Computed values

Calculations on BaZnO2 (Cmcm) (+2% biaxial strain in the (010) plane) with PET-OMAD-S+D3(BJ) (machine-learned potential) yield an E_strained − E_unstrained of 6.011 meV per atom and a mean in-plane normal stress in the tension-positive convention of 3.120 GPa.
With PBEsol+D3, we obtain for monoclinic AgAuGa2Se4 (P2/m) an incompressibility of 16 GPa.
Calculations on orthorhombic ordered AlAs0.25Sb0.75 (Pmm2) with PET-MAD-S 1.6 (machine-learned potential) yield an aggregate shear-wave velocity VS of 2.718 km/s and an elastic Debye temperature θD of 297.1 K.
With PET-OMat-S (machine-learned potential), we obtain for IrRh3 (Pm-3m) an average volume per atom of 14.1 Å^3/atom.
With r²SCAN+D3(BJ), we obtain for Y2In2Se5S (Cm) (-4.5% uniaxial strain along [001], other dimensions held) (remark: without LO-TO splitting) a highest Γ-point phonon frequency of 306 1/cm.
With r²SCAN+D3(BJ)-ATM, we obtain for monoclinic ordered CaCd0.5Zn0.5SeS (C2) an average volume per atom of 27.7 Å^3/atom.
With HISS, we obtain for tetragonal CaTiPt2Al (I-4m2) a calculated electronic band gap of 0.00 eV.
Calculations on monoclinic BiSbTe3 (C2/m) with r2SCAN meta-GGA (remark: doubtful: it includes the strain energy of another functional's geometry) yield an energy of mixing ΔE_mix (reference states: Sb2Te3 and Bi2Te3, both in space group P-3m1) of 1.865 meV per atom.
Calculations on PtS (P42/mmc) (-1.5% biaxial strain in the (100) plane) with PET-MAD-S 1.6 (machine-learned potential) yield an average volume per atom of 18.3 Å^3/atom. In experiments on unstrained PtS (P42/mmc), the volume is 18.36 Å³/atom (diffraction).
With HSE06 hybrid DFT, we obtain for trigonal In3Al2GaSb6 (P31m) (under biaxial strain of +1.5% in the (0001) plane, other dimensions fixed) a calculated electronic band gap of 0.62 eV.
Calculations on rhombohedral potassium hydride (R3m) with DFT (PBEsol) yield an average volume per atom of 21.9 Å^3/atom. Experiment gives KH (Fm-3m) a volume of 23.15 Å³/atom (diffraction).
With GAM, we obtain for Sr2RuGa (R3m) an average volume per atom of 32.9 Å^3/atom.